Formula; Space group; Case; experiment; Theory; Volume [Å³/atom]
trigonal ordered Mg0.5Zn0.5Te; P3m1; -; -; r2SCAN meta-GGA; 31.1
trigonal Li1 Se2 Y1; P-3m1; -; -; DFT (PBEsol); 22.4
rhombohedral Ca1 Ni4 O8; R-3m; -1% uniaxial strain parallel to [0001]; -; HSE06 hybrid DFT; 11.8
tetragonal As1 Cu1 In2 Te2; I-4m2; -; -; DFT (PBEsol); 29.0
Ti2NSb; R3m; -; -; HSE06 hybrid DFT; 14.2
monoclinic Bi1 Sc3 Se1 Te5; Cm; (100) plane strained biaxially by +2%; -; vdW-DF2; 34.9
monoclinic Cu4 Ge1 Se6 Si1; Cm; -; -; r2SCAN meta-GGA; 21.2
Ti5Ga; Cmmm; -; -; r2SCAN+SOC; 16.6
ZrGa2-type TiAl2; -; -; volume = 16.09 Å³/atom (diffraction); MS-B86bl; 16.0
trigonal Se3 Te3 Ti1 Zr2; P3m1; -; -; rVV10; 27.6
tetragonal ordered CdSe0.5S0.5; P-4m2; 3/3 superlattice; -; r2SCAN+D3(BJ)-ATM; 26.7
NaInSe2; R-3m; -; volume = 23.79 Å³/atom (diffraction); DFT (PBEsol); 23.8
MgCd2HgSSe3; Pm; -; -; SG4; 26.9
orthorhombic Ag3 Cu2; Immm; -; -; SevenNet-l3i5 (machine-learned potential); 15.6
orthorhombic Ag2 Ba3 Ca1 Ir2 N2; Fmmm; -; -; r2SCAN meta-GGA; 24.0
hexagonal Br3 Cs1 Mg1; P63/mmc; -; -; PET-OMat-S (machine-learned potential); 35.1